With GGA-PBE, we obtain for rock-salt silicon carbide a cell volume per atom of 8.3 Å³/atom. Measurements on SiC (R3m) find a volume of 10.36 Å³/atom (diffraction).
With MACE-MPA-0 (machine-learned potential), we obtain for HfZr2TiSi4 (Pmm2) (under 9 GPa pressure) a cell volume per atom of 16.1 Å³/atom.
Calculations on Sn2PbSi (Pmm2) (ε_biax = -1.5% in the (001) plane) with MACE-MPA-0 (machine-learned potential) yield a cell volume per atom of 32.3 Å³/atom.
Calculations on Ir2Si (P63/mmc) with GGA-PBE yield a cell volume per atom of 13.9 Å³/atom.
With PET-OMat-S (machine-learned potential), we obtain for Cs4RhAgC4 (P-3m1) a cell volume per atom of 30.5 Å³/atom.
With GGA-PBE, we obtain for BaZnSe2 (P3m1) a cell volume per atom of 34.6 Å³/atom.
With GGA-PBE, we obtain for Mg18FeCo4Ni3 (Cm) a cell volume per atom of 17.8 Å³/atom.
With MACE-MPA-0 (machine-learned potential), we obtain for α-Ga2O3 (R-3c) (-1.5% uniaxial strain along [1-100]) a cell volume per atom of 9.9 Å³/atom. Experimentally, unstrained Ga2O3 (C2/m) has a volume of 10.44 Å³/atom (273 K, diffraction).
With rigid-ion Morse (force field), we obtain for MnZnTiO4 (Imma) ([001] axis strained uniaxially by +1.5%) a cell volume per atom of 11.3 Å³/atom.
With rigid-ion Morse (force field), we obtain for orthorhombic barium orthosilicate a cell volume per atom of 16.5 Å³/atom. Experiment gives it a volume of 15.84 Å³/atom (diffraction).
Calculations on Ge5Si (Imm2) (+0.5% biaxial strain in the (001) plane) with GFN1-xTB (tight binding) yield a cell volume per atom of 24.1 Å³/atom.
With PET-OMat-S (machine-learned potential), we obtain for Li4AgInSn2 (R-3m) ([11-20] axis strained uniaxially by +0.75%) a cell volume per atom of 18.6 Å³/atom.
With GGA-PBEsol, we obtain for CsKNiF6 (F-43m) a cell volume per atom of 17.4 Å³/atom.
Calculations on AlGa3Sb4 (P3m1) (under 2 GPa pressure) with SevenNet-0 (machine-learned potential) yield a cell volume per atom of 28.9 Å³/atom.
Calculations on TaWC2 (R-3m) with GGA-PBEsol yield a cell volume per atom of 10.6 Å³/atom.
Calculations on Cu3AsSe3 (R3c) with r²SCAN yield a cell volume per atom of 19.3 Å³/atom.
Calculations on MnNiP (P-62m) (ε_biax = +0.8% in the (10-10) plane) with PET-OMat-S (machine-learned potential) yield a cell volume per atom of 11.4 Å³/atom.
With GGA-PBEsol, we obtain for ZrHf2C2Si (P3m1) (ε_biax = -3.6% in the (0001) plane) a cell volume per atom of 13.8 Å³/atom.
With GGA-PBE, we obtain for Sc6Ni7Zn8Al8 (Fm-3m) a cell volume per atom of 15.2 Å³/atom.
With PET-OMAD-S (machine-learned potential), we obtain for A15 Mo3Al (Pm-3n) a cell volume per atom of 14.9 Å³/atom.
With GGA-PBE, we obtain for Si2CO6 (C222) a cell volume per atom of 11.8 Å³/atom.
Calculations on NbVN2 (Pmm2) (ε_biax = +1.5% in the (001) plane) with PET-OMat-S (machine-learned potential) yield a cell volume per atom of 10.1 Å³/atom.
Calculations on TiMoCo4 (F-43m) with EAM (force field) yield a cell volume per atom of 13.1 Å³/atom.
Calculations on cubic cobalt(II,III) oxide (ε_biax = +4.5% in the (001) plane) with RPBE (remark: doubtful) yield a cell volume per atom of 9.7 Å³/atom. As measured, unstrained Co3O4 (Fd-3m) has a volume of 9.37 Å³/atom (diffraction).
Calculations on ZrTiSi2 (Pmn21) (-1% biaxial strain in the (010) plane) with GGA-PBE yield a cell volume per atom of 16.2 Å³/atom.
Calculations on TaTi3Te8 (P-3m1) with PBE+D3(BJ) yield a cell volume per atom of 25.0 Å³/atom.
Calculations on CsLuC2O6 (C2/c) ([100] axis strained uniaxially by +1%) with PET-OMat-S (machine-learned potential) yield a cell volume per atom of 15.9 Å³/atom.
With GGA-PBE, we obtain for B82 Ni2In (under 10 GPa pressure) a cell volume per atom of 13.3 Å³/atom. When Ni2In (P63/mmc) at ambient pressure is measured, the volume is 12.97 Å³/atom (diffraction).
With r²SCAN+D3(BJ), we obtain for hcp lanthanum ([11-20] axis strained uniaxially by +2.4%) a cell volume per atom of 37.1 Å³/atom. Measurements on unstrained La (Fm-3m) find a volume of 37.30 Å³/atom (diffraction).
With r²SCAN, we obtain for Ge3As4 (I-43d) a cell volume per atom of 23.2 Å³/atom.
Calculations on Co (Fm-3m) with AM05 yield a cell volume per atom of 10.3 Å³/atom. Experimentally, it has a volume of 11.13 Å³/atom (291 K, diffraction).
With PET-OMat-S (machine-learned potential), we obtain for TiAgIr2 (P4/mmm) a cell volume per atom of 15.2 Å³/atom.